Calculated properties

SnGeSeTe(11-20) slab (R3m), slab thickness = 6.3 Å | PET-MAD-S 1.6 (machine-learned potential) | surface energy γ 0.4 J/m^2
HgCdTe2(100) slab (Pmn21), slab thickness = 4.6 Å | PBEsol | E_vac − E_CBM 3.5 eV
PdPt3GeSi3 (Pm), gallium at the silicon position (next to 2 Ge, 1 Pd and 5 Pt), dopant: Ga, 16.7% | PBEsol | electronic DOS in a window of about ±0.4 eV centered on the Fermi energy 0.232 states/eV per atom
D022 TaAl3 (I4/mmm) | PBE | unit-cell edge length a 3.859 Å | unit-cell edge length c 8.568 Å; vs lab value: a = 3.84 Å (tI8)
LiGeSi(11-20) slab (R3m), slab thickness = 7.7 Å | r2SCAN+D3(BJ)-ATM | work function Φ 3.5 eV
InGa3P2As2 (Fmm2) | GFN1-xTB (tight binding) | bulk modulus B0 67 GPa
LiC (Immm), (010) surface, 21.7 Å film | PBEsol+D3 | E_vac − E_CBM 3.6 eV
AlGaO3 (R32), neutral gallium vacancy, 40-atom supercell, elemental reference states | MACE-MPA-0 (machine-learned potential) | formation energy E_f 8.9 eV
bismuth selenoiodide (Pnma) | HSE06 | calculated electronic band gap 2.1 eV; vs lab value: band gap 1.3 eV (experimental value quoted from Springer Materials)
OsSbS(001) slab (P21/c), slab thickness = 8.7 Å | PBEsol | surface energy γ 1.4 J/m^2
ZnLi2Si3(11-20) slab (P3m1), slab thickness = 8.1 Å | optB86b-vdW (remark: doubtful: it includes the strain energy of another functional's geometry) | surface energy γ 0.9 J/m^2
β-tin(IV) nitride(0001) slab, slab thickness = 5.2 Å | PBEsol | IP 5.7 eV; vs lab value: Sn3N4 (Fd-3m): ionisation energy 5.9 eV (film)
orthorhombic CrVO4 (Cmcm) | PBEsol | magnetization M 0.5 μB per atom
Sn9Se16Cl2 (C2/m), dopant pair: middle | LDA | calculated widest band gap in the vicinity of the Fermi level 0.431 eV | calculated energy of the lowest unoccupied state relative to the highest occupied state 0.000 eV
InGaSbBi (R3m), neutral antimony vacancy, supercell of 28 atoms | PBEsol | mean radial shift ⟨Δr⟩ of the defect's first neighbours (negative if inward) -0.748 Å | maximum atomic displacement in the host lattice 2.955 Å
α-molybdenum ditelluride, atomically thin sheet, 1L | rev-vdW-DF2 | mean NN distance 2.736 Å | vertical height h between the lowest and highest atoms 3.632 Å | unit-cell edge length a 3.544 Å
diamond cubic silicon(111) slab, 15.7 Å slab, dangling bonds saturated with H | r²SCAN | E_vac − E_CBM 3.8 eV
GeSb2SeTe3 (R3m), atomically thin sheet, 2-layer stack | r²SCAN (remark: doubtful) | E_vac − E_CBM 4.6 eV
silicon carbide (P-6m2), atomically thin sheet, 1L | r²SCAN | E_vac − E_CBM 2.3 eV; vs lab value: SiC (α (hexagonal), P63mc): electron affinity 3.3 eV
AlMn3Mg2Se8 (R-3m), gallium at the magnesium position, 1-in-4 replacement | SevenNet-0 (machine-learned potential) | substitution energy 1.0 eV
cotunnite-type CaH2 (Pnma) | HSE06@PBE | calculated direct gap Eg,dir 5.032 eV
disilicon carbide (Pm) | PET-MAD-S 1.6 (machine-learned potential) | heat of formation 0.5 eV atom⁻¹
MgP2TiS6 (C2), atomically thin sheet, 2-layer stack | PET-OMat-S (machine-learned potential) (remark: not the ground state; doubtful: it includes the strain energy of another functional's geometry) | cleaving energy -0.1 J/m^2
NbSi5C6 (P3m1), P substituting for C (site 4 of 6), 1 in 24 | PBE (remark: doubtful: it includes the strain energy of another functional's geometry) | substitution energy 1.5 eV
Cd2Pt9Pd3Li2 (Fmm2) | r²SCAN | V/N 15 Å3/atom
VIr3 (I4/mmm), neutral V-on-Ir antisite (site 1 of 2), 32-atom cell | PBE | electronic DOS in a window of about ±0.4 eV centered on the Fermi energy 0.814 states/eV per atom
CuPt-ordered In2PAs(11-20) slab, slab thickness = 6.3 Å | PBE | IP 5.1 eV
Sn3HfS8 (C2/m), atomically thin sheet, 1L | PBE+D3(BJ) | cleaving energy 0.3 J/m^2
Sc2BC2 (I4/mmm), neutral boron on the carbon site, -0.75% biaxial (001) strain, 25-atom supercell, elemental reference states | PBEsol | formation energy E_f 1.2 eV
NiRuGeSi(001) slab (P21/m), slab thickness = 12.9 Å | PBE | mean NN distance 2.352 Å | z_max − z_min of the slab's atomic positions 11.94 Å | min. internuclear distance 2.275 Å
NbTaS2Se2 (Cm) | rev-vdW-DF2 | V/N 21 Å3/atom
AlSc4N5 (C2/m), neutral nitrogen vacancy (next to 2 Al and 4 Sc), 30-atom supercell, elemental reference states | PBE (remark: doubtful: it includes the strain energy of another functional's geometry) | formation energy E_f 3.0 eV